Calculations on Cu substituting for V in VSe (Cmcm) (1 in 16) with r²SCAN yield a lattice constant a of 3.831 Å, a lattice constant b of 6.376 Å, a lattice constant c of 6.003 Å, a mean distance from the doped site to its 6 nearest neighbours of 2.639 Å and a change in volume per atom of -0.670 %.

Calculations on the point defect Ru_Fe (site 1 of 4) in Fe₇PdPt₆ (#123) (with 14.3% ruthenium) with GGA-PBEsol yield a lattice constant a of 2.688 Å, a lattice constant c of 26.14 Å, a mean distance from the doped site to its 12 nearest neighbours of 2.708 Å and a change in volume per atom of 0.652 %.

Calculations on Al₃Co₃Ga (#166) with r²SCAN yield a lattice constant a of 7.960 Å, a lattice constant c of 4.885 Å, a density of 6.086 g/cm³, a mean distance to the nearest neighbour of 2.438 Å and a mean distance from Al to its 6 nearest neighbours of 2.439 Å.

With HSE, we obtain for the point defect Ca_Mg (site 1 of 3) in Mg₅O₇Zn₂ (#71) (with 10% calcium) a lattice constant a of 3.021 Å, a lattice constant b of 4.269 Å, a lattice constant c of 21.14 Å, a mean distance from the doped site to its 6 nearest neighbours of 2.246 Å and a change in volume per atom of 3.414 %.

With r²SCAN, we obtain for the point defect Cu_Zn (9-fold site) in Ca₃PtZn₃ (#2) (1 out of 12) a lattice constant a of 4.239 Å, a lattice constant b of 5.750 Å, a lattice constant c of 14.59 Å, a mean distance from the doped site to its 2 nearest neighbours of 2.509 Å and a change in volume per atom of -0.727 %.

With r²SCAN, we obtain for Be₂Hg₅Te₇ (#8) a lattice constant a of 7.727 Å, a lattice constant b of 4.461 Å and a lattice constant c of 25.99 Å.

With rev-vdW-DF2, we obtain for the point defect In_As in As₂GeTe₄ (#166) (1 out of 8) a lattice constant a of 4.132 Å, a lattice constant c of 39.80 Å, a mean distance from the doped site to its 6 nearest neighbours of 3.010 Å and a change in volume per atom of 0.787 %.

With GGA-PBEsol, we obtain for the point defect Cl_F in AgCrF₂Te (#10) (1 out of 12) a lattice constant a of 4.012 Å, a lattice constant b of 5.734 Å, a lattice constant c of 3.858 Å, a mean distance from the doped site to its 2 nearest neighbours of 2.296 Å and a change in volume per atom of 1.601 %.

Calculations on cinnabar-type mercuric selenide with r²SCAN+D3(BJ) yield a lattice constant a of 4.320 Å and a lattice constant c of 9.825 Å.

Calculations on the point defect Al_Si (next to 1 C) in CGe₃Si (#8) (with 25% aluminum) with r²SCAN yield a lattice constant a of 12.11 Å, a lattice constant b of 3.586 Å, a lattice constant c of 9.139 Å, a mean distance from the doped site to its nearest neighbour of 1.973 Å and a change in volume per atom of 0.433 %.

Calculations on the point defect In_Sn (site 5 of 6) in GeSi₂Sn₃ (#156) (1 out of 18) with r²SCAN yield a lattice constant a of 4.267 Å, a lattice constant c of 21.06 Å, a mean distance from the doped site to its 4 nearest neighbours of 2.650 Å and a change in volume per atom of -0.094 %.

Calculations on Be₂STe₃Zn₂ (#115) with r²SCAN yield a lattice constant a of 4.029 Å and a lattice constant c of 11.44 Å.

With HSE, we obtain for As substituting for S (5-fold site) in Ba2SiO2S2 (P21/m) (1 in 8) a lattice constant a of 6.621 Å, a lattice constant b of 6.157 Å, a lattice constant c of 8.122 Å, a mean distance from the doped site to its nearest neighbour of 2.317 Å and a change in volume per atom of 1.042 %.

Calculations on Ti substituting for Al in AlB2 (P6/mmm) (1 in 24) with r²SCAN yield a lattice constant a of 2.989 Å, a lattice constant c of 3.280 Å, a mean distance from the doped site to its 12 nearest neighbours of 2.409 Å and a change in volume per atom of 0.069 %.

With r²SCAN, we obtain for the point defect Se_Te in Sc₅Si₂Te (#69) (1 out of 4) a lattice constant a of 10.08 Å, a lattice constant b of 10.08 Å, a lattice constant c of 12.87 Å, a mean distance from the doped site to its 10 nearest neighbours of 3.025 Å and a change in volume per atom of -1.415 %.

Calculations on Pd substituting for Si in fluorite-type CoSi2 (Fm-3m) (1 in 32) with r²SCAN yield a lattice constant a of 5.330 Å, a mean distance from the doped site to its 4 nearest neighbours of 2.385 Å and a change in volume per atom of 0.877 %.

With r²SCAN, we obtain for the point defect Zn_Al (3-fold site) in AlAsGa₂N₂ (#156) (1 out of 6) a lattice constant a of 3.387 Å, a lattice constant c of 17.31 Å, a mean distance from the doped site to its 3 nearest neighbours of 2.162 Å and a change in volume per atom of 0.140 %.

Calculations on the point defect In_V in O₅VY₂ (#15) (1 out of 4) with HSE yield a lattice constant a of 15.20 Å, a lattice constant b of 6.894 Å, a lattice constant c of 10.37 Å, a mean distance from the doped site to its 4 nearest neighbours of 2.020 Å and a change in volume per atom of 2.385 %.

Calculations on Ge₂SSe (#26) with rev-vdW-DF2 yield a lattice constant a of 3.786 Å, a lattice constant b of 4.352 Å, a lattice constant c of 10.78 Å, a density of 4.793 g/cm³, a mean distance to the nearest neighbour of 2.487 Å and a mean spacing of the layers of 5.388 Å.

Calculations on the point defect Mn_Ni (site 4 of 4) in Ni₄Pd₃ (#160) (with 25% manganese) with GGA-PBEsol yield a lattice constant a of 2.660 Å, a lattice constant c of 43.79 Å, a mean distance from the doped site to its 12 nearest neighbours of 2.609 Å and a change in volume per atom of 2.918 %.

Calculations on Pb substituting for Sn in SnGe3SeTe3 (Pm) (1 in 4) with r²SCAN+rVV10 yield a lattice constant a of 4.750 Å, a lattice constant b of 4.107 Å, a lattice constant c of 11.55 Å, a mean distance from the doped site to its 3 nearest neighbours of 3.067 Å and a change in volume per atom of 0.222 %.

With GGA-PBEsol, we obtain for K2LiAlH6 (Fm-3m) a lattice constant a of 7.713 Å, a density of 1.711 g/cm³, a mean distance to the nearest neighbour of 2.001 Å and a mean distance from K to its 12 nearest neighbours of 2.731 Å. Measurements on K2LiAlH6 (R-3m) find a density of 1.571 g/cm³.

With r²SCAN, we obtain for the point defect Ge_Sn in AsBePSn (#24) (1 out of 8) a lattice constant a of 5.485 Å, a lattice constant b of 5.489 Å, a lattice constant c of 11.02 Å, a mean distance from the doped site to its 4 nearest neighbours of 2.423 Å and a change in volume per atom of -1.448 %.

With r²SCAN, we obtain for Co2Si (Pnma) a lattice constant a of 4.854 Å, a lattice constant b of 3.704 Å, a lattice constant c of 6.967 Å, a density of 7.740 g/cm³, a mean distance to the nearest neighbour of 2.290 Å and a shortest distance between two atoms of 2.272 Å. In experiments on it, a = 4.906, b = 3.729, c = 7.09 Å (powder, Guinier X-ray diffraction, on the paper's own axes) and the density is 7.42 g/cm³ (α (orthorhombic)).

Calculations on a thin (001)-oriented layer of SnTaTi (around 7 Å in thickness) with GGA-PBEsol yield a lattice constant a of 3.951 Å, a mean distance to the nearest neighbour of 2.796 Å and a height between the outermost atoms of 4.560 Å.

Calculations on the point defect Hf_La in double perovskite GeLa₂MgO₆ (1 out of 8) with r²SCAN yield a lattice constant a of 5.513 Å, a lattice constant c of 13.38 Å, a mean distance from the doped site to its 3 nearest neighbours of 2.187 Å and a change in volume per atom of 0.052 %.

With r²SCAN, we obtain for Zn substituting for Cu in SrCu2O3 (Cmmm) (1 in 12) a lattice constant a of 3.946 Å, a lattice constant b of 11.49 Å, a lattice constant c of 3.505 Å, a mean distance from the doped site to its 4 nearest neighbours of 1.964 Å and a change in volume per atom of 0.363 %.

With r²SCAN, we obtain for MoPt₃ (#47) a lattice constant a of 2.769 Å, a lattice constant b of 3.971 Å and a lattice constant c of 5.524 Å.

With r²SCAN, we obtain for As substituting for Si in FeSi (Pm-3m) (1 in 16) a lattice constant a of 2.742 Å, a mean distance from the doped site to its 8 nearest neighbours of 2.391 Å and a change in volume per atom of 1.576 %.

Calculations on the point defect Mn_Ir in CoIrPt (#107) (1 out of 18) with r²SCAN yield a lattice constant a of 2.703 Å, a lattice constant c of 11.16 Å, a mean distance from the doped site to its 12 nearest neighbours of 2.697 Å and a change in volume per atom of 0.097 %.

Calculations on Se₅Sn₆ (#12) with r²SCAN yield a lattice constant a of 7.099 Å, a lattice constant b of 13.20 Å, a lattice constant c of 7.017 Å, a density of 6.077 g/cm³, a mean distance to the nearest neighbour of 2.831 Å and a β of the conventional cell of 113.0 °.

With GGA-PBEsol, we obtain for tantalum tetratelluride (TaTe₄) (#15) a lattice constant a of 9.204 Å, a lattice constant b of 9.221 Å and a lattice constant c of 6.776 Å.